When YVN₂Br₂ in R3m (at 1 GPa) is calculated with PBE+D3(BJ), the change in volume is -2.282 %.

We ran LDA (VWN) on Ni₃Cu₃Al₂ in R3̄m and found that its density of states within about 0.2 eV of the Fermi level is 0.494 states/eV per atom.

When Cu₂InGaO₄ in P3̄m1 is calculated with DFT-PBEsol, the bulk modulus is 148 GPa.

We ran PBE+U on Sr7Ni2MnO12 in C2 and found that its calculated gap between filled and empty bands at the mesh's k-points, which can be wider than the band gap (0 if under 0.1 eV) is 0.00 eV.

We ran hybrid DFT (HSE06) on PbHgSeTe in P6₃mc (+2.4% biaxial strain in the (0001) plane) and found that its calculated smallest direct gap is 0.816 eV.

We ran DFT-PBEsol on SnOS in P4/nmm (remark: without LO-TO splitting) and found that its highest zone-center phonon is 599 cm⁻¹.

As measured, unstrained Pb2SiSe4 (P21/c) has a volume of 27.97 Å³/atom (diffraction). We ran DFT-PBEsol on Pb₂SiSe₄ in P2₁/c (-0.75% biaxial strain in the (001) plane) and found that its volume is 28 Å³ per atom.

When Ge₃Sn in P3̄m1 (-0.8% biaxial strain in the (0001) plane) is calculated with SevenNet-l3i5 (machine-learned potential), the lowest optical phonon at the zone centre (negative if imaginary) is 33.50 cm⁻¹.

When AuSi4 in Ccce (at 2.5 GPa) is calculated with DFT-PBEsol, the longest distance from Si to its first shell of neighbours is 2.572 Å and the change in volume is -2.074 %.

In the lab, NbSe2 (P63/mmc) shows a plasma energy of 2.71 eV (in the basal plane, conductivity sum rule to 8) and a plasma energy of 1.21 eV (along c, conductivity sum rule to 8). When NbSe2 in P63/mmc is calculated with PBE+D3(BJ), the density of states within about 0.2 eV of the Fermi level is 0.859 states/eV per atom, the Drude plasma energy (mean over directions) is 3.245 eV, the Drude plasma energy (in the basal plane) is 3.515 eV, the Drude plasma energy (along c) is 2.623 eV, the resistivity times mean free path, ρλ (mean over directions) is 14.85 10⁻¹⁶ Ω m² and the resistivity times mean free path, ρλ (in the basal plane) is 11.99 10⁻¹⁶ Ω m².

We ran DFT (r2SCAN) on a sheet of AgCrP2Se6 and found that its ionization energy is 5.6 eV.

When RbAgI₂ in P3̄m1 (at 4 GPa) is calculated with PET-MAD-S 1.6 (machine-learned potential) (remark: without LO-TO splitting), the highest zone-center phonon is 133 cm⁻¹.